First-principles data

DFT (r2SCAN) predicts that Y2Ca3Sb4 (space group #2) has an average volume per atom of 30 Å3/atom. DFT (r2SCAN) predicts that NiSi (space group #59) has a net spin moment of 0.0 μB per atom. DFT (r2SCAN) predicts that Al2MgGeO6 (space group #14) has a mass per unit volume of 4.08 g/cc, an energy relative to the most stable decomposition products of 20 meV per atom and a cohesive energy of 5.79 eV per atom. r2SCAN+rVV10 gives Bi2Se3 (space group P63/m) a mass per unit volume of 7.14 g/cc, an energy relative to the most stable decomposition products of 44 meV per atom and a cohesive energy of 3.03 eV per atom. Experimentally, Bi2Se3 (R-3m) has a cohesive energy of 2.62 eV per atom (heats of formation). Experimentally, Bi2Se3 (paraguanajuatite, R-3m) has a density of 7.68 g/cm³ (single crystal). DFT (r2SCAN) gives Rh2TiYH12 (space group #166) a mass per unit volume of 4.98 g/cc, an energy relative to the most stable decomposition products of 154 meV per atom, a cohesive energy of 3.18 eV per atom and a N(E_F) of 0.19 per eV per atom. DFT (r2SCAN) gives AuFr(110) surface (space group #221) a surface formation energy of 0.2 J/m^2. DFT (r2SCAN) gives GaCuO3 (space group #73) a largest local moment of 0.97 Bohr magnetons, a volume magnetization μ_0M of 0.00 T and an energetic preference for ferromagnetism over the lowest-lying alternative ordering of -66 meV per magnetic atom. r2SCAN+U gives MoSnO4 (space group #31) a mass per unit volume of 6.51 g/cc. DFT (r2SCAN) gives Cu5Co3 (space group #47) a heat of formation of 0.1 eV per atom. DFT (r2SCAN) predicts that SnCuCa2GeAs (space group #160) (species: H2 H2O O2) has an energy liberated on incorporation of H2 of 0.67 eV per molecule, a first-step gravimetric H2 capacity of 0.07 %, an energy liberated on incorporation of H2O of 2.77 eV per molecule, a first-step gravimetric H2O capacity of 1.3 %, an energy liberated on incorporation of O2 of 10.03 eV per molecule and a first-step gravimetric O2 capacity of 1.3 %. DFT-PBEsol predicts that Mn2V (space group #139) has a net spin moment of 0.0 μB per atom. r2SCAN+rVV10 gives TaFe3Se5 (space group #2) an average volume per atom of 21 Å3/atom. DFT (r2SCAN) predicts that V5Ge3 (space group #123) has a heat of formation of -0.1 eV per atom. Experiment gives V5Ge3 (tetragonal, I4/mcm) a formation enthalpy of -331.8 kJ/mol, or -0.4299 eV/atom (298 K). G0W0 from HSE06 predicts that Ni3HgXeO8 (space group #166) (start: HSE06) has a bandgap from single-shot GW on top of HSE06 of 3.48 eV, a minimum spin-conserving direct band gap (HSE06+G0W0) of 3.49 eV, a spin splitting of the conduction band edge (HSE06+G0W0) of 0.00 eV and a valence band edge spin splitting (HSE06+G0W0) of 0.00 eV. DFT (r2SCAN) gives GaIrFe2 (space group #123) a B_0 of 205 GPa. DFT (r2SCAN) predicts that ordered MnSn0.5Ge0.5 (space group #191) has a mass per unit volume of 7.23 g/cc, an energy relative to the most stable decomposition products of 103 meV per atom, a cohesive energy of 3.43 eV per atom and a N(E_F) of 0.36 per eV per atom. DFT (r2SCAN) gives HfO2 (space group #205) a mass per unit volume of 10.18 g/cc, an energy relative to the most stable decomposition products of 151 meV per atom and a cohesive energy of 7.67 eV per atom. In the lab, HfO2 (monoclinic, P21/c) shows a cohesive energy of 7.6959 eV per atom (0 K). In the lab, HfO2 (phase not stated) shows a density of 10.2 g/cm³. DFT-PBEsol gives RhCoAs (space group #62) an average volume per atom of 13 Å3/atom. In experiments on RhCoAs (Pnma), the volume is 12.99 Å³/atom (diffraction). r2SCAN+rVV10 predicts that SnGe2Sb (space group R-3m) has a heat of formation of 0.1 eV per atom. DFT (r2SCAN) predicts that Mg5B2 (space group #166) has a heat of formation of -0.1 eV per atom. DFT (r2SCAN) predicts that GeW2O6 (space group #14) has a mass per unit volume of 9.42 g/cc, an energy relative to the most stable decomposition products of 81 meV per atom and a cohesive energy of 6.09 eV per atom. r2SCAN+rVV10 predicts that AsTeCl (space group P63mc) has a net spin moment of 0.0 μB per atom. DFT (r2SCAN) gives CrVGe2 (space group #38) a net spin moment of 0.0 μB per atom. G0W0 from HSE06 with spin-orbit coupling gives SnPbCa2Po3Te (space group #47) (start: HSE06) a G₀W₀ margin of the topological class of 0.21 eV, a signed inversion gap at the G0W0 level (negative when bands are inverted) of -0.21 eV and a lasting inversion energy E_inv at the G_0W_0 level of -0.21 eV. r2SCAN+D4 gives WCu2S7(001) surface (space group #8) a surface formation energy of 0.1 J/m^2. r2SCAN+rVV10 predicts that Pd3Te2 (space group #34) has an average volume per atom of 21 Å3/atom. r2SCAN+rVV10 gives HfScC2N5 (space group #2) a heat of formation of -1.0 eV per atom. DFT (r2SCAN) predicts that Ca2BN2H (space group #62) has a B_0 of 72 GPa. r2SCAN+U+rVV10 gives MnBiF6 (space group #2) an average volume per atom of 14 Å3/atom. r2SCAN+rVV10 gives NbBiO3 (space group #4) a net spin moment of 0.0 μB per atom. r2SCAN+rVV10 predicts that NiSe (space group C2/m) has an average volume per atom of 18 Å3/atom. As measured, NiSe (P63/mmc) has a volume of 15.55 Å³/atom (diffraction). r2SCAN+rVV10 gives AlIn2AsP2 (space group #36) a net spin moment of 0.0 μB per atom.